Calculated properties

With r2SCAN, from the optical spectrum, we obtain for N3 Sc2 Zr1 [Immm, no. 71] an ω_p,intra of 5.62 eV.
Calculations on C5 Ni3 Pr4 [C2/m, no. 12] with r2SCAN, from the optical spectrum yield an ω_p,intra of 2.12 eV.
With PBEsol, from the optical spectrum, we obtain for C3 Si1 V6 [P21/m, no. 11] (wavelength: 633, thickness: 10) an ω_p,intra of 2.63 eV.
Calculations on half-Heusler MgCuSn with r2SCAN, from the optical spectrum yield an ω_p,intra of 7.11 eV.
Calculations on TiNiZn3 [P4/nmm] with r2SCAN, from the optical spectrum yield an ω_p,intra of 3.50 eV.
Calculations on TiTa2Mo [Immm] with r2SCAN, from the optical spectrum yield an ω_p,intra of 5.88 eV.
Calculations on B11 Ta8 [Imm2, no. 44] with r2SCAN, from the optical spectrum yield an ω_p,intra of 4.17 eV.
Calculations on Al6 Fe6 Ti1 [Immm, no. 71] with r2SCAN, from the optical spectrum yield an ω_p,intra of 2.92 eV.
With r2SCAN, from the optical spectrum, we obtain for Ga3 Sn1 Sr2 [Fmmm, no. 69] an ω_p,intra of 2.25 eV.
Calculations on hexagonal Fe3Sn with r2SCAN, from the optical spectrum yield an ω_p,intra of 5.23 eV.
Calculations on Sb4 Ta5 [I4/m, no. 87] with r2SCAN, from the optical spectrum yield an ω_p,intra of 2.88 eV.
Calculations on Sb4 Sc5 Se1 [Immm, no. 71] with r2SCAN, from the optical spectrum yield an ω_p,intra of 3.05 eV.
With r2SCAN, from the optical spectrum, we obtain for Cr1 Nb4 Si3 [I4/mcm, no. 140] an ω_p,intra of 2.00 eV.
Calculations on Dy1 Mn2 Si2 [I4/mmm, no. 139] with r2SCAN, from the optical spectrum yield an ω_p,intra of 3.33 eV.
With r2SCAN, from the optical spectrum, we obtain for Hf1 N2 Sc1 [I41/amd, no. 141] an ω_p,intra of 6.78 eV.
With r2SCAN, from the optical spectrum, we obtain for Cu7 Li2 Zn3 [Fmmm, no. 69] an ω_p,intra of 7.87 eV.
Calculations on ThRhSi3 [I4mm] with r2SCAN, from the optical spectrum yield an ω_p,intra of 3.98 eV.
Calculations on Ag13 Cd3 [Amm2, no. 38] with r2SCAN+D4, from the optical spectrum yield an ω_p,intra of 8.35 eV.
With r2SCAN, from the optical spectrum, we obtain for Ta5 W2 [R-3m, no. 166] an ω_p,intra of 6.49 eV.
Calculations on 2H-TaS2 [P63/mmc] with r2SCAN, from the optical spectrum yield an ω_p,intra of 3.00 eV. In experiments on TaS2 (P63/mmc), the plasma energy is 2.98 eV (roughly, in the basal plane, from the integrated optical conductivity, on a single crystal).
With r2SCAN+rVV10, from the optical spectrum, we obtain for Hf2 Ni3 [I4/mmm, no. 139] an ω_p,intra of 3.93 eV.
Calculations on Mg2 Ni3 Zn1 [R-3m, no. 166] with r2SCAN, from the optical spectrum yield an ω_p,intra of 4.55 eV.
Calculations on Hf3 O1 [R-3c, no. 167] (wavelength: 555, thickness: 200) with PBEsol, from the optical spectrum yield an ω_p,intra of 2.18 eV.
With r2SCAN+rVV10, from the optical spectrum, we obtain for Dy5Ni2In4 [Pbam] an ω_p,intra of 2.90 eV.
Calculations on Sb1 Sc4 Te3 [I4/mmm, no. 139] with r2SCAN, from the optical spectrum yield an ω_p,intra of 4.17 eV.
Calculations on Al1 Cu1 Ta1 [Amm2, no. 38] with r2SCAN, from the optical spectrum yield an ω_p,intra of 2.49 eV.
Calculations on nickel disilicide [Fm-3m, no. 225] with r2SCAN, from the optical spectrum yield an ω_p,intra of 5.37 eV. Measurements on it find a plasma energy of 4.6 eV (Drude fit to optical constants).
Calculations on Fe5 Ni3 [Cmmm, no. 65] with r2SCAN, from the optical spectrum yield an ω_p,intra of 6.24 eV.
Calculations on hexavanadium tridecaoxide [Fmmm, no. 69] with r2SCAN, from the optical spectrum yield an ω_p,intra of 1.48 eV.
Calculations on Ho3SnTe2 [Immm] with r2SCAN, from the optical spectrum yield an ω_p,intra of 3.90 eV.
Calculations on ordered HoGe0.25Si0.75 [Pmm2, no. 25] with r2SCAN, from the optical spectrum yield an ω_p,intra of 3.87 eV.
With r2SCAN, from the optical spectrum, we obtain for In8 Te1 [I4/mmm, no. 139] an ω_p,intra of 6.21 eV.